With hybrid DFT (HSE06), we obtain for Pd6Ag2B [Fm-3m] a calculated band gap of 0.00 eV.
Calculations on ordered Ti0.25Hf0.25Zr0.5 [#123] (fixed ScHfZr2 cell) with HISS+SOC yield a calculated band gap of 0.00 eV.
Experimentally, BiSeI (Pnma) has a band gap of 1.29 eV (powder, diffuse reflectance). With DFT (LDA), we obtain for BiSeI [#12] a calculated band gap of 1.10 eV.
Measurements on unstrained BeO (P63mc) find a band gap of 10.59 eV (ground-state structure, not zinc-blende; at Γ). Calculations on BeO [P42/mnm] (-2% biaxial strain in the (110) plane) with DFT (PBEsol) yield a calculated band gap of 7.31 eV.